When GeBiSbTe4 [R3m, No. 160] is calculated with MACE-MPA-0 (machine-learned potential) (remark: doubtful: it includes the strain energy of another functional's geometry), the ΔEf is -0.18 eV atom⁻¹.
When TiGeO4 [Cmmm, No. 65] is calculated with r²SCAN, the ΔEf is -2.60 eV atom⁻¹.
We ran LDA on a sheet of ZrTiSn2S8 [P2] (1 layer) and found that its ΔEf is -0.94 eV atom⁻¹.
When r-BN is calculated with MS2 (remark: doubtful: it includes the strain energy of another functional's geometry), the ΔEf is -1.34 eV atom⁻¹. Experiment gives BN (R3m) a formation enthalpy of -247.6 kJ/mol (r-BN (rhombohedral), 298 K, derived from measured w-BN to r-BN transformation enthalpy, transformation enthalpy calorimetry).
We ran PET-OMAD-S (machine-learned potential) on Cd2SSe [P63mc, No. 186] and found that its ΔEf is -0.59 eV atom⁻¹.
We ran PBE on KSn3P3 [Pnma, No. 62] and found that its ΔEf is -0.21 eV atom⁻¹.
We ran PET-MAD-S 1.6 (machine-learned potential) on WMoS3Se [Cm] (remark: doubtful: it includes the strain energy of another functional's geometry) and found that its ΔEf is -0.89 eV atom⁻¹.
When PtCu6 [C2/m, No. 12] is calculated with PBEsol (remark: doubtful: it includes the strain energy of another functional's geometry), the ΔEf is -0.04 eV atom⁻¹.
We ran PBE on LaBi2GaBr3 [P4/mmm, No. 123] and found that its ΔEf is -0.65 eV atom⁻¹.
When ZrSnGeSi3N8 [R3m, No. 160] is calculated with PET-MAD-S 1.6 (machine-learned potential), the ΔEf is -0.67 eV atom⁻¹.
We ran PBEsol on Hf3Co3Ge2Si [P-6, No. 174] and found that its ΔEf is -0.75 eV atom⁻¹.
When Ru2Al3 [I4/mmm, No. 139] is calculated with PBEsol (remark: doubtful: it includes the strain energy of another functional's geometry), the ΔEf is -0.66 eV atom⁻¹.
We ran optB88-vdW on Ru3Ni2Si10 [Immm, No. 71] (remark: doubtful: it includes the strain energy of another functional's geometry) and found that its ΔEf is -0.23 eV atom⁻¹.
When a sheet of Sc2Te3 [R-3m] (1 layer) is calculated with LDA (remark: doubtful: it includes the strain energy of another functional's geometry), the ΔEf is -1.17 eV atom⁻¹.
When Sn4As3P [Pm-3m] is calculated with PBE+D3(BJ), the ΔEf is -0.10 eV atom⁻¹.
When a 2D slab of Sb2Se3 [Pnma, No. 62] (1-layer) is calculated with PBE+D3(BJ), the ΔEf is -0.13 eV atom⁻¹.
We ran PBEsol on Co6Ni2Si3Ge [Pm] and found that its ΔEf is -0.48 eV atom⁻¹.
When In2GaAs2Sb [Cm] is calculated with PBEsol, the ΔEf is -0.16 eV atom⁻¹.
When a 2D slab of Mo3TeSe5 is calculated with PW91 (remark: doubtful: it includes the strain energy of another functional's geometry), the ΔEf is -0.60 eV atom⁻¹.
We ran MACE-MPA-0 (machine-learned potential) on AgCuI2 [P3m1] and found that its ΔEf is -0.32 eV atom⁻¹.
When GeSiO4 [Pmn21] is calculated with PBE (remark: doubtful: it includes the strain energy of another functional's geometry), the ΔEf is -2.03 eV atom⁻¹.
When MgZnSiO4 [I212121, No. 24] is calculated with r²SCAN (remark: doubtful: it includes the strain energy of another functional's geometry), the ΔEf is -2.67 eV atom⁻¹.
When TiSnSe4 [C2/m, No. 12] is calculated with rev-vdW-DF2, the ΔEf is -0.67 eV atom⁻¹.
We ran LAK on NaNCO [R3m, No. 160] (remark: doubtful: it includes the strain energy of another functional's geometry) and found that its ΔEf is -1.13 eV atom⁻¹. In the lab, it shows a formation enthalpy of -405 kJ/mol (298.15 K, critically evaluated thermochemical data).